Computed values

According to PBEsol, intermetallic Ba$_2$CaAu [Amm2] has a near-Fermi-level density of states (DOS, window half-width ≈ 0.2 eV) of 1.126 states/eV per atom, an average v$_F$ of 2.411 10⁵ m/s, a VRH shear modulus G of 6.80 GPa, an E$_{VRH}$ of 17.96 GPa, an unscreened plasma energy averaged over polarisation directions of 2.480 eV and a (ρλ)_avg over directions of 22.73 10⁻¹⁶ Ω m².
According to PBEsol, ordered Hf$_{0.5}$Zr$_{0.5}$Cu [P4mm] has a near-Fermi-level density of states (DOS, window half-width ≈ 0.2 eV) of 0.559 states/eV per atom and an average v$_F$ of 4.961 10⁵ m/s.
At the rMS-RPBEl level, LaLuPS [R3m] shows a near-Fermi-level density of states (DOS, window half-width ≈ 0.2 eV) of 0.330 states/eV per atom and an average v$_F$ of 6.932 10⁵ m/s.
At the HSE06 level, intermetallic BaAlCu$_2$ [R3m] (on the lattice of BaMgCu2) shows a near-Fermi-level density of states (DOS, window half-width ≈ 0.2 eV) of 0.556 states/eV per atom and an average v$_F$ of 5.564 10⁵ m/s.
At the rSCAN level, PtNi2Cu3 [P-6m2] shows a near-Fermi-level density of states (DOS, window half-width ≈ 0.2 eV) of 0.689 states/eV per atom.
According to r²SCAN+SOC, TiMo$_2$Si$_2$C$_5$ [R3m] has a near-Fermi-level density of states (DOS, window half-width ≈ 0.2 eV) of 0.401 states/eV per atom.
At the HSE06 level, intermetallic Ti$_2$W$_3$ [R-3m] (+2% biaxial strain in the (0001) plane) shows a near-Fermi-level density of states (DOS, window half-width ≈ 0.2 eV) of 0.840 states/eV per atom, a strain energy of 12.30 meV atom⁻¹ and an average of the two in-plane principal stresses (tension taken as positive) of 6.314 GPa.
At the LDA level, Al2ScSn [P4/mmm] shows a near-Fermi-level density of states (DOS, window half-width ≈ 0.2 eV) of 0.500 states/eV per atom.
At the PBEsol level, Ta$_4$BN [I-4m2] shows a near-Fermi-level density of states (DOS, window half-width ≈ 0.2 eV) of 0.689 states/eV per atom, a VRH shear modulus G of 58.93 GPa, an E$_{VRH}$ of 162.3 GPa, an elastic modulus C$_{11}$ of 374.6 GPa, an elastic modulus C$_{12}$ of 205.4 GPa and an elastic modulus C$_{13}$ of 180.3 GPa.
According to r2SCAN, aluminum [Fm-3m] (-3.6% uniaxial strain along [111]) has a near-Fermi-level density of states (DOS, window half-width ≈ 0.2 eV) of 0.341 states/eV per atom, an average v$_F$ of 15.51 10⁵ m/s, an unscreened plasma energy averaged over polarisation directions of 12.44 eV, a basal-plane Drude plasma energy ħω_p of 12.65 eV, a Drude ħω_p (c-axis component) of 12.00 eV and a (ρλ)_avg over directions of 5.374 10⁻¹⁶ Ω m². Experimentally, unstrained Al (Fm-3m) has a plasma energy of 14.8 eV, a plasma energy of 14.76 eV (Drude fit to measurements, epsilon infinity taken as 1) and a product of resistivity and mean free path of 7.6 10⁻¹⁶ Ω m² (single crystal, by Fuchs' model, residual resistivity against thickness). Experimentally, unstrained Al (fcc, Fm-3m) has a plasma energy of 14.75 eV (optical).
At the HSE06 level, intermetallic Ba$_2$Zn [I4/mmm] shows a near-Fermi-level density of states (DOS, window half-width ≈ 0.2 eV) of 0.905 states/eV per atom and an average v$_F$ of 4.703 10⁵ m/s.
At the r2SCAN level, D019 MoRh3 [P63/mmc] shows a near-Fermi-level density of states (DOS, window half-width ≈ 0.2 eV) of 0.791 states/eV per atom.
According to WC, intermetallic Y$_2$PtAu [P4/mmm] (on the lattice of Ca2PtAu) (remark: doubtful) has a near-Fermi-level density of states (DOS, window half-width ≈ 0.2 eV) of 0.729 states/eV per atom and an average v$_F$ of 5.211 10⁵ m/s.
According to r²SCAN+rVV10, Ba$_2$Zn$_2$SiPb [P-6m2] (+1.5% shear strain between [1-100] and [11-20]) has a near-Fermi-level density of states (DOS, window half-width ≈ 0.2 eV) of 0.276 states/eV per atom, a strain energy of 0.716 meV atom⁻¹ and a τ of 0.483 GPa.
According to r2SCAN, the scandium nickel silicide Sc$_2$Ni$_2$Si [Immm] (-1.5% biaxial strain in the (001) plane) has a near-Fermi-level density of states (DOS, window half-width ≈ 0.2 eV) of 0.753 states/eV per atom, a strain energy of 5.841 meV atom⁻¹ and an average of the two in-plane principal stresses (tension taken as positive) of -4.108 GPa.
According to PBEsol, Hf2V3Rh [R-3m] has a near-Fermi-level density of states (DOS, window half-width ≈ 0.2 eV) of 0.705 states/eV per atom, a VRH shear modulus G of 68.25 GPa, an E$_{VRH}$ of 182.5 GPa, an elastic modulus C$_{11}$ of 261.2 GPa, an elastic modulus C$_{12}$ of 131.3 GPa and an elastic modulus C$_{13}$ of 153.9 GPa.
According to rSCAN, intermetallic Cr$_3$MnSn$_2$ [P4mm] has a near-Fermi-level density of states (DOS, window half-width ≈ 0.2 eV) of 0.953 states/eV per atom.
At the r²SCAN+SOC level, ordered GaP$_{0.25}$Sb$_{0.75}$ [Cm] (-2.4% biaxial strain in the (001) plane) shows a near-Fermi-level density of states (DOS, window half-width ≈ 0.2 eV) of 0.017 states/eV per atom.
According to rev-vdW-DF2, the gold germanide Au$_3$Ge [Pm-3m] has a near-Fermi-level density of states (DOS, window half-width ≈ 0.2 eV) of 0.299 states/eV per atom.
At the LDA level, dimolybdenum carbide [P-3m1] (on the lattice of Ta2C) shows a near-Fermi-level density of states (DOS, window half-width ≈ 0.2 eV) of 0.617 states/eV per atom and an average v$_F$ of 5.261 10⁵ m/s.
At the HSE06 level, Ga2SbS4 [I4/m] (+1.6% biaxial strain in the (001) plane) (remark: doubtful: a missing or small moment may come from starting with too little spin, or none) shows a near-Fermi-level density of states (DOS, window half-width ≈ 0.2 eV) of 0.688 states/eV per atom.
According to WC, intermetallic Mg$_2$AuNi [P4/mmm] has a near-Fermi-level density of states (DOS, window half-width ≈ 0.2 eV) of 0.454 states/eV per atom and an average v$_F$ of 7.055 10⁵ m/s.
At the PBEsol level, intermetallic Zr$_2$IrCo$_3$ [R-3m] shows a near-Fermi-level density of states (DOS, window half-width ≈ 0.2 eV) of 1.169 states/eV per atom, a VRH shear modulus G of 107.8 GPa, an E$_{VRH}$ of 278.8 GPa, an elastic modulus C$_{11}$ of 371.1 GPa, an elastic modulus C$_{12}$ of 152.2 GPa and an elastic modulus C$_{13}$ of 149.5 GPa.
At the PBEsol level, MgScSi2 [P4/mmm] shows a near-Fermi-level density of states (DOS, window half-width ≈ 0.2 eV) of 0.497 states/eV per atom, an average v$_F$ of 6.061 10⁵ m/s, a VRH shear modulus G of 40.09 GPa, an E$_{VRH}$ of 103.7 GPa, an elastic modulus C$_{11}$ of 107.9 GPa and an elastic modulus C$_{12}$ of 63.78 GPa.